{"formula": "CaKBr3", "sg": "Pm-3m, cubic", "xc": "r2SCAN", "magnetic moment per atom [μB/atom]": 0.0}
{"formula": "LiSb3O4Br2", "sg": "Amm2, orthorhombic", "xc": "r2SCAN", "E_f [eV per atom]": -1.4}
{"formula": "BeCO3", "sg": "Pma2, orthorhombic", "case": "start: r²SCAN", "xc": "G0W0 from r2SCAN", "G0W0-corrected r2SCAN minimum direct band gap [eV]": 10.21, "Eg,dir − Eg (G0W0 on r2SCAN) [eV]": 0.24}
{"formula": "Rh3YC", "sg": "Pm-3m, cubic", "xc": "r2SCAN", "modulus of rigidity [GPa]": 82, "Young modulus [GPa]": 218}
{"formula": "LaInTe2", "sg": "Amm2", "xc": "HSE06", "calculated bandgap [eV]": 0.4}
{"formula": "Fe2YBr", "sg": "P-3m1, trigonal", "case": "transition: Curie", "xc": "LDA linear response", "Curie-Weiss temperature from linear response [K]": 914, "magnon bandwidth from linear-response theory [meV]": 521}
{"formula": "PdCs2H4", "sg": "P42/mnm, tetragonal", "xc": "HSE06", "calculated direct gap Eg^dir [eV]": 4.19}
{"formula": "MgTiN2", "sg": "R-3m", "xc": "r2SCAN", "mean atomic volume [Å3/atom]": 10}
{"formula": "Nb5Ta5B7C3", "sg": "Amm2, orthorhombic", "xc": "PBE", "mean atomic volume [Å3/atom]": 12}
{"formula": "CuAgF4", "sg": "P21/c, monoclinic", "xc": "r2SCAN+rVV10", "E_f [eV per atom]": -1.6}
{"formula": "Zn2Al3As3Te2", "sg": "Imm2", "xc": "r2SCANh", "E_f [eV per atom]": -0.6}
{"formula": "Na4Ra2SnAs4", "sg": "P61", "xc": "r2SCAN+rVV10", "ρ_calc [g cm⁻³]": 4.67, "cohesive energy [eV per atom]": 2.89}
{"formula": "BiSiSe3", "sg": "R-3, rhombohedral", "xc": "r2SCAN+rVV10", "E_f [eV per atom]": -0.5}
{"formula": "KNa3WO5", "sg": "C2/m", "xc": "r2SCAN+rVV10", "ρ_calc [g cm⁻³]": 4.29, "formation energy ΔEcp relative to the most competing phases [meV atom⁻¹]": 8, "cohesive energy [eV per atom]": 4.88}
{"formula": "CoBaO2", "sg": "P3121, trigonal", "xc": "r2SCAN", "mean atomic volume [Å3/atom]": 17, "observed": "volume = 16.62 Å³/atom (diffraction)"}
{"formula": "C8N4S8", "sg": "P-1, triclinic", "xc": "r2SCAN+D4", "lattice energy (E_latt) [kJ/mol]": 124.0}
{"formula": "FeSr2O3Br", "sg": "P4/nmm, tetragonal", "xc": "PBE", "largest site-resolved magnetic moment [Bohr magnetons]": 3.35, "μ_0M_s [T]": 0.00, "energy of the lowest non-ferromagnetic order relative to the ferromagnetic state [meV per magnetic atom]": -239}
{"formula": "Pt5Ir3Ni4Hf4", "sg": "Cmmm, orthorhombic", "xc": "r2SCAN", "E_f [eV per atom]": -0.9}
{"formula": "Cu2Lu3Li7As6", "sg": "P-3m1, trigonal", "xc": "r2SCAN", "ρ_calc [g cm⁻³]": 6.49, "formation energy ΔEcp relative to the most competing phases [meV atom⁻¹]": 11, "cohesive energy [eV per atom]": 3.72}
{"formula": "Ra2IrO5", "sg": "P4/mmm", "xc": "r2SCAN", "mean atomic volume [Å3/atom]": 18}
{"formula": "CaFe2S4", "sg": "C2/c", "xc": "r2SCAN", "mean atomic volume [Å3/atom]": 23}
{"formula": "CrMnNi2KF12", "sg": "Pmm2, orthorhombic", "xc": "r2SCAN+U", "largest site-resolved magnetic moment [Bohr magnetons]": 2.58, "μ_0M_s [T]": 0.50, "energy of the lowest non-ferromagnetic order relative to the ferromagnetic state [meV per magnetic atom]": 8}
{"formula": "KSi2N3", "sg": "Cmc21, orthorhombic", "xc": "a learned potential, quasi-harmonic to first order, on a structure that the potential relaxed and DFT didn't", "linear thermal expansion coefficient αc at 300 K calculated with a machine learning interatomic potential [ppm/K]": 3.8}
{"formula": "CaBiO2Br", "sg": "P21/m", "xc": "r2SCAN+rVV10", "mean atomic volume [Å3/atom]": 21}